Computed values

PBE gives tetragonal BeSO4 a computed lowest direct bandgap of 7.024 eV. PBEsol predicts that trigonal CuGaS2 (P3m1) (-1% isotropic strain within the (0001) plane) has an average volume per atom of 18.5 Å³ per atom. In experiments on unstrained CuGaS2 (I-42d), the volume is 18.75 Å³/atom (diffraction). MACE-MPA-0 (machine-learned potential) predicts that tetragonal PbTiO2Se (P4/mmm) (remark: without LO-TO splitting) has a highest Γ-point phonon frequency of 340 cm⁻¹. PW91 predicts that tetragonal TiNiCuCd (P4mm) (in the unit cell of TiNiCuZn) has a density of states within about 0.2 eV of the Fermi energy of 0.480 states/eV per atom and a mean Fermi speed of 3.847 10⁵ m/s. PBEsol gives SnSi3C2Ge2 (Pm) (-1.6% biaxial strain in the (010) plane) a density of states within about 0.2 eV of the Fermi energy of 0.058 states/eV per atom, an E_strain of 7.040 meV atom⁻¹ and an average in-plane stress (σ_xx + σ_yy)/2 (tensile > 0) of -4.279 GPa. PBE predicts that orthorhombic InAl2PAs2 (Imm2) (+1.2% isotropic strain within the (010) plane) (remark: without LO-TO splitting) has a highest Γ-point phonon frequency of 408 cm⁻¹. PBEsol predicts that trigonal ordered Si2.5Ge0.5C2 (P3m1) (under an applied pressure of 16 GPa) (remark: doubtful: the cell's symmetry or starting geometry may have kept it from a lower structure) has an average volume per atom of 10.9 Å³ per atom. PBE gives orthorhombic Ge4SSe2Te (Pmm2) a density of states within about 0.2 eV of the Fermi energy of 0.015 states/eV per atom. PBEsol gives rhombohedral LaLuAl2O6 (R32) a hole effective mass (harmonic mean over directions) of 0.927 m0. PET-OMAD-S (machine-learned potential) gives orthorhombic InSe (Pnnm) an average volume per atom of 25.6 Å³ per atom. LDA+U predicts that monoclinic MnBr2 (C2/m) (+1.6% isotropic strain within the (001) plane) has a largest local spin magnetic moment μ_spin of 4.568 Bohr magnetons. Measurements on unstrained MnBr2 (CdI2 type, P-3m1) find an ordered moment of 5 μB (for Mn). PBE+U predicts that monoclinic Tl2NiAsO4 (P2_1) has a computed gap between occupied and unoccupied bands at the sampled k-points (may overestimate the band gap, reported as 0 below 0.1 eV) of 1.45 eV. PBE predicts that hexagonal ZrSiC2 (P6_3mc) (remark: doubtful) has a static dielectric constant ε_0 of 19.5. LDA predicts that rhombohedral Mg2TiGeO6 (R3) (-1.6% [0001] uniaxial strain) has a CBM effective mass of 1.28 m0. GW (G0W0@PBEsol) predicts that Ga3P2Sb (I-4m2) has a computed lowest direct bandgap of 1.140 eV. Experimentally, Ga3P2Sb (alloy, F-43m) has a band gap of 1.65 eV (film). PBEsol gives monoclinic WNiSi4 (C2/m) a density of states within about 0.4 eV of the Fermi energy of 0.302 states/eV per atom.